First-principles data

Q: What does LDA give for cubic sodium tantalate?
A: The average volume per atom is 12 A^3/atom.
As measured, it has a volume of 12.15 Å³/atom (diffraction).

Task: estimate the HSE06@PBE result for Mo$_{2}$SSe$_{2}$Te (space group #156) (under biaxial strain of +1.5% in the (0001) plane, other dimensions fixed).
Answer: calculated direct band gap 1.854 eV

Task: estimate the HSE06 result for SrZrO$_{3}$ (SZO) (space group #160).
Answer: calculated direct band gap 5.452 eV

Task: estimate the PBE result for ZrTiN$_{2}$ (space group #123).
Answer: E$_{f}$ -1.7 eV per atom

Task: estimate the PBE+U result for La2VCrO6 (space group P21/c).
Answer: E$_{f}$ -3.2 eV per atom

Task: estimate the LAK result for Ba$_{2}$TiSnO$_{6}$ (space group #225).
Answer: E$_{f}$ -3.0 eV per atom

Q: What does HSE06@PBE give for K3SbTe4 (space group R3c)?
A: The calculated E$_{gap}$ is 1.1 eV.

Task: estimate the r2SCAN result for Na2AgBi3S6 (space group C2/m) (-1% biaxial strain in the (001) plane).
Answer: calculated E$_{gap}$ 1.2 eV